When cubic BAs is calculated with PET-OMAD-S (machine-learned potential), the volume is 13.6 Å³ per atom. Experimentally, it has a volume of 13.63 Å³/atom (diffraction).
We ran HSE06@PBE on NaLiSe (F-43m) and found that its theoretical band gap Eg is 3.35 eV.
We ran PBEsol on S replacing Br in Sr2BN2Br (R-3m) (1 of 4 replaced) and found that its total magnetization of the cell is 0.999 μB and its largest local magnetic moment (spin contribution) is 0.168 μB.
When a neutral missing N atom (site 2 of 4) in ordered Ge1.5Si1.5N4 (Imm2) (vs. pure elements, 28 atoms/cell) is calculated with PET-OMat-S (machine-learned potential), the formation enthalpy is 1.98 eV.
When neutral Sc on the Cd site in MgSc4CdAl2 (R-3m) (32-atom simulation cell) is calculated with PBE+rVV10L, the electronic density of states near the Fermi level (within about 0.4 eV) is 0.827 states/eV per atom.
When the (11-20) surface of TaSnS2 (P63/mmc) (6.6 Å film) is calculated with PBEsol, the surface energy γ is 1.20 J/m2.
When an ultrathin sheet of TaReS4 (Pm) (1 ML) is calculated with optB86b-vdW, the VBM depth below vacuum is 5.87 eV.
When the (11-20) face of AlVC2 (R3m) (6.5 Å thin film) is calculated with LDA, the conduction band minimum below the vacuum level is 4.16 eV.